First-principles data

cubic TaAl in Pm-3m by PBE → mean atomic volume 16.8 Å3/atom
MgZn5Se3Te3 in P3m1 by PBEsol → electron effective mass m* 0.10 m₀
trigonal Ta2WSi3C6 in P3m1 by AM05 → density of states within about 0.4 eV of the Fermi energy 0.352 states/eV per atom
monoclinic TiSi2O6 in C2, +1.5% biaxial strain in (001), no Poisson relaxation by RPBE → theoretical min. direct gap 4.089 eV
CuI, nanosheet, uniaxial ΔL/L_0 = -1.5% along the in-plane direction orthogonal to a shortest lattice vector by PBE → ionization energy 4.74 eV
cubic NdSe in Fm-3m, lattice fixed to that of NdTe by LDA (VWN) (remark: doubtful) → density of states within about 0.2 eV of the Fermi energy 8.506 states/eV per atom
monoclinic Cu3Al5 in Pm, under uniaxial strain of +1% in the [100] direction by MACE-MPA-0 (machine-learned potential) → mean atomic volume 14.3 Å3/atom
monoclinic Y2Sc3N5 in C2/m, under uniaxial strain of +1.5% in the [100] direction by PBEsol → longest Y–neighbour distance in the first coordination sphere 2.420 Å, mean transverse strain ε_trans -0.281 %
tetragonal K2TaNbO6 in P4/mmm, under uniaxial strain of +1.2% in the [001] direction by PET-OMat-S (machine-learned potential) (remark: without LO-TO splitting) → maximum zone-center phonon frequency (no LO-TO splitting) 743 cm^-1
rhombohedral AgHF2 in R-3m, 12 GPa by PBEsol (remark: doubtful; without LO-TO splitting) → maximum zone-center phonon frequency (no LO-TO splitting) 2100 cm^-1
rhombohedral ordered PbTe0.5S0.5 in R-3m, (0001)-plane biaxial strain: -1.5% by LDA → theoretical VBM–CBM gap 0.32 eV
monoclinic TeSe5 in C2, +2.4% biaxial strain in (001), no Poisson relaxation by HSE06@PBE → theoretical min. direct gap 0.839 eV
K2NiF4-type Ca2SiO4 in I4/mmm, (110)-plane biaxial strain: -1% by r2SCAN (remark: doubtful) → m_h* (harmonic average over directions) 1.146 m₀
hexagonal PbSrIr2O6 in P-6m2 by LAK → formation energy -1.38 eV/atom
monoclinic La4O3S3 in P2/m by PBEsol+D3(BJ) → m_h* (harmonic average over directions) 0.579 m₀
orthorhombic PtNiGeSi in Pmn21 by PBEsol → a-axis lattice constant 3.495 Å, unit-cell parameter b 5.514 Å, unit-cell edge length c 5.848 Å, crystal density 10.45 g/cc, mean nearest-neighbour distance 2.399 Å, shortest Ge nearest-neighbour distance 2.427 Å
trigonal In6PAs3Sb2 in P3m1 by SevenNet-0 (machine-learned potential) → mean atomic volume 25.0 Å3/atom
Cu2Sb-type Mn2Sb, under uniaxial strain of +1.5% in the [001] direction by PBEsol → net magnetic moment μ 0.00 μB/atom [expt.: Mn2Sb (P4/nmm): net moment 0.58 μB/atom (roughly, on a bulk sample)]
tetragonal ordered ZrIn1.5Al1.5 in P-4m2 by PET-OMAD-S (machine-learned potential) → arithmetic mean of the Voigt and Reuss shear moduli 37.71 GPa, modulus of elasticity (Hill average) 99.51 GPa, C11 125.3 GPa, C12 72.82 GPa, C13 75.76 GPa, C33 126.2 GPa
CrB-type NiB by r2SCAN → density of states within about 0.2 eV of the Fermi energy 0.266 states/eV per atom, avg. Fermi velocity v_F 5.119 10⁵ m/s
orthorhombic PdRuSi2 in Pmc21 by SevenNet-l3i5 (machine-learned potential) → bulk elastic modulus 176 GPa
SrCaRu2O6 in I-42m, -1.5% uniaxial strain along [100] by PBE → theoretical VBM–CBM gap 0.00 eV
Sb2SeTe2, sheet by PBE (remark: doubtful) → theoretical min. direct gap 0.944 eV
orthorhombic RbKAl2F8 in Cmmm by rVV10 → lowest optical-branch frequency at the BZ center (negative for an imaginary mode) -39.65 cm^-1
Li2MgPb in P63/mmc, +2.4% biaxial strain in the (10-10) plane by PBEsol → unit-cell edge length c 8.850 Å, crystal density 4.434 g/cc, mean nearest-neighbour distance 2.870 Å, shortest Pb nearest-neighbour distance 2.811 Å, longest Pb–neighbour distance in the first coordination sphere 3.241 Å, strain perpendicular to the (10-10) plane -0.841 %
cubic WO3 in Pm-3m, under uniaxial strain of +0.8% in the [001] direction by LDA → theoretical VBM–CBM gap 0.53 eV [expt.: unstrained WO3 (P21/c): band gap 2.6 eV]
La3Ti2N3O4 in I-4m2, at 12 GPa by PBEsol → change in cell volume -5.516 %
tetragonal Pb4SnTe5 in I4/mmm by LAK (remark: doubtful: it includes the strain energy of another functional's geometry) → formation energy -0.35 eV/atom
MoWCrN3 in P3m1 by MACE-MPA-0 (machine-learned potential) → C44 150.6 GPa, ν (Hill average) 0.309, v_L (polycrystal) 7.470 km/s, isotropic aggregate V_S 3.930 km/s, Debye characteristic temperature from elastic data 616.6 K
rhombohedral BaSrNI in R3m by SevenNet-l3i5 (machine-learned potential) → lowest optical-branch frequency at the BZ center (negative for an imaginary mode) 48.81 cm^-1
cubic CaB6 in Pm-3m by LDA → mean atomic volume 9.8 Å3/atom [expt.: volume 10.17 Å³/atom (diffraction)]
TiZr2HfSi4 in Pmm2 by PET-OMat-S (machine-learned potential) (remark: without LO-TO splitting) → maximum zone-center phonon frequency (no LO-TO splitting) 362 cm^-1